DFT results

| compound | space group | system | theory | result | measured |
|---|---|---|---|---|---|
| wurtzite SeZn | P63mc | - | PBEsol | cell volume per atom 22.5 Å³ per atom | volume 22.39 Å³/atom (diffraction) |
| N3TiVZr | P-3m1 | P-3m1 site ordering, fraction of unlike pairs = 33% | PET-OMAD-S (machine-learned potential) | transverse sound velocity v_t of the polycrystalline aggregate 4.449 km s⁻¹; θ_D^el 690.0 K | - |